First-principles data

B7GaP8 (Pmm2) | r2SCAN+D3(BJ) | electron effective mass: 0.34 electron masses
CdPtSe2 (P-3m1) | SevenNet-0 (machine-learned potential) | elastic constant C11: 44.20 GPa | elastic constant C12: 25.58 GPa | elastic constant C13: 13.85 GPa | elastic constant C33: 13.68 GPa | elastic constant C44: -2.85 GPa | highest zone-centre vibration of the computed cell: 179.6 cm⁻¹
GeHg2 (I4_1/amd) | DFT (PBEsol) | volume: 22.6 Å³ per atom
CuInPb2 (P4/mmm) | DFT (PBEsol) | elastic Debye temperature: 112.6 K
Fe2NiRu (R-3m), fixed Fe2CoNi cell | DFT (PBEsol) (remark: doubtful) | density of states within about 0.2 eV of the Fermi level: 1.354 states/eV per atom | spin polarisation near the Fermi level: 4.15 %
BaO6PbSrZr (Pmmm) | MACE-MPA-0 (machine-learned potential) | formation energy: -2.58 eV per atom
B1 ClK, biaxially strained by -2.4% in the (001) plane | MACE-MPA-0 (machine-learned potential) | energy relative to the unstrained cell: 4.700 meV/atom | mean in-plane stress, positive in tension: -1.024 GPa
Ag7In3 (P3m1), +1.6% axial strain along [0001] at fixed cross-section | PET-MAD-S 1.6 (machine-learned potential) | energy relative to the unstrained cell: 1.096 meV/atom | uniaxial stress, positive in tension: 1.076 GPa
Fe4MgNiO8 (R3m), biaxially strained by -0.8% in the (0001) plane | LDA+U (remark: not the ground state) | largest spin moment on one atom: 4.193 μB
HfO9Sr3Ti2 (P4/mmm), (110) biaxial strain, ε_∥ = +1.6%, ε_⊥ = 0 | PBEsol+U | calculated band gap: 1.95 eV
rocksalt InSb, biaxially strained by +1.5% in the (001) plane | r2SCAN meta-GGA | volume: 28.9 Å³ per atom; vs observed: unstrained InSb (F-43m): volume 33.85 Å³/atom (diffraction)
Mg2Pb (Fm-3m), -3% uniaxial strain along [001] | PW91 | volume: 27.4 Å³ per atom; vs observed: unstrained Mg2Pb (Fm-3m): volume 26.62 Å³/atom (diffraction)
C2SiTi (R3m) | DFT (PBE) | calculated smallest direct gap: 1.381 eV
SnTiNb2S8 (P3m1), on the lattice of SnZrNb2S8 | r2SCAN+D3(BJ)-ATM | calculated band gap: 0.00 eV
MnNi3 (P4/mmm) | r2SCAN meta-GGA | largest spin moment on one atom: 3.436 μB; vs observed: MnNi3 (Pm-3m): ordered moment 3.18 μB (for Mn, ordered alloy, average Mn moment)
NiO10Sr4V2 (I4/mmm) | PBE+U | formation energy: -2.70 eV per atom